At the PBE+D3(BJ) level, rhombohedral ordered Cd0.5Hg0.5S [#160] (ε_[11-20] = +0.5%, uniaxial) (remark: doubtful: the gap is so narrow that the bands may be crossed or inverted) shows a calculated bandgap of 0.12 eV.
According to Stillinger-Weber (force field), trigonal ordered Cd0.5Hg0.5Se [#156] (ε_[1-100] = +0.75%, uniaxial) has an atomic volume of 28.0 Å3/atom.
At the PBE level, Cu3Au-type Ni3Pt (P = 6 GPa) shows a lowest zone-center optical phonon frequency (negative if imaginary) of 158.6 cm^-1.
According to PBEsol, monoclinic HfCs2S3 [#11] (-2.25% axial strain along [001] at fixed cross-section) (remark: doubtful) has a mh* (harmonic average over directions) of 0.800 m_0.
According to PBE+rVV10L, monoclinic Ga2InBN4 [#8] (P = 5 GPa) has a calculated minimum direct band gap of 1.147 eV.
At the PBEsol level, LiCr3O8 [Pnnm] (remark: not the ground state; doubtful) shows a mh* (harmonic average over directions) of 1.967 m_0.
As measured, In3AlP4 (alloy, P63mc) has a band gap of 2.05 eV (nanostructure, 300 K, cathodoluminescence). According to vdW-DF-cx, In3AlP4 [Cm] (-2.4% uniaxial strain along [001]) has a calculated bandgap of 1.04 eV.
At the PBEsol level, monoclinic CSi2O6 [#5] shows an effective mass of electrons of 0.53 m_0.
At the PBEsol level, trigonal W2VCN2 [#156] (constrained to the NbW2CN2 lattice) shows a ρλ figure of merit for c-axis transport of 13.30 10⁻¹⁶ Ω m².
According to PBEsol, rhombohedral Ba2OS [#166] (+2% biaxial strain parallel to (0001)) has an atomic volume of 26.2 Å3/atom.
According to MACE-MPA-0 (machine-learned potential), Ga2Al2N3P [Cm] has a formation energy of -0.64 eV/atom.
As measured, unstrained SrTiO3 (perovskite, I4/mcm) has a band gap of 3.26 eV (single crystal, 3 K, optical absorption). At the r2SCAN level, antiferrodistortive strontium titanium trioxide (+2% axial strain along [001] at fixed cross-section) shows a calculated bandgap of 2.29 eV.
At the PBE+U level, monoclinic V2NiRb4O6 [#12] shows an atomic volume of 20.4 Å3/atom.
At the PBE level, hexagonal GaInBi2O6 [#187] (P = 6 GPa) shows an effective mass of electrons of 0.39 m_0.
At the PET-OMat-S (machine-learned potential) level, tetragonal ZnHgBa2O4 [#123] shows a GH of 21.52 GPa, a Hill-averaged Young's modulus of 56.86 GPa, an elastic stiffness c11 of 100.8 GPa, an elastic stiffness c12 of 47.33 GPa, an elastic stiffness c13 of 25.55 GPa and an elastic stiffness c33 of 84.33 GPa.
According to SevenNet-0 (machine-learned potential), Ba2SnTiO6 [Fm-3m] has a ΔE (vs. P4mm phase) of 3.30 meV atom⁻¹.